Computed values

hybrid DFT (HSE06) gives ThHgAsP (No. 160) a calculated Eg^dir of 1.82 eV and a theoretical density of 6.74 g cm⁻³.

hybrid DFT (HSE06) predicts that CsBa2GeS4Cl (No. 14) has a calculated Eg^dir of 3.80 eV.

rev-vdW-DF2 predicts that PbICl (P4/nmm) has a calculated Eg^dir of 2.65 eV.

hybrid DFT (HSE06) predicts that CaGaSiN3 (Cm) has a calculated Eg^dir of 4.82 eV and a theoretical density of 4.14 g cm⁻³.

hybrid DFT (HSE06) gives Sr2(C2HO4)2(C2O4)·2H2O (No. 14) a calculated Eg^dir of 4.76 eV.

DFT (r2SCAN) predicts that CsLuO2 (No. 160) has a calculated Eg^dir of 3.61 eV.

r2SCANh gives potassium fluoroselenite (No. 9) a calculated Eg^dir of 4.36 eV and a theoretical density of 3.19 g cm⁻³.

hybrid DFT (HSE06) gives KAlTe2 (No. 140) a calculated Eg^dir of 2.54 eV and a calculated band gap in the presence of spin-orbit coupling of 2.26 eV.

hybrid DFT (HSE06) predicts that YGaTeO6 (No. 149) has a calculated Eg^dir of 5.47 eV.

DFT (r2SCAN) predicts that Na2NbWO5N (No. 7) has a calculated Eg^dir of 1.74 eV.

hybrid DFT (HSE06) gives NaAgSe (No. 129) a calculated Eg^dir of 0.91 eV, a theoretical density of 5.27 g cm⁻³ and an E_compound − E_competing phases of 8 meV per atom.

hybrid DFT (HSE06) predicts that Li2PtO3 (C2/m) has a calculated Eg^dir of 3.81 eV. When it is measured, the band gap is 2.3 eV (UV-visible reflectance).

hybrid DFT (HSE06) gives CaCd2P2 (P-3m1) a calculated Eg^dir of 1.65 eV. When CaCd2P2 (P-3m1) is measured, the band gap is 1.58 eV (powder, photoluminescence).

hybrid DFT (HSE06) predicts that NaLi2As (I-4m2) has a calculated Eg^dir of 2.09 eV.

hybrid DFT (HSE06) predicts that KSbP2Se6 (P21) has a calculated Eg^dir of 2.63 eV.

r2SCAN+rVV10 predicts that HfSe2 (R3m) (no spin) has a calculated Eg^dir of 1.18 eV. In the lab, HfSe2 (1T, P-3m1) shows a smallest direct gap of 2.02 eV (reflectivity).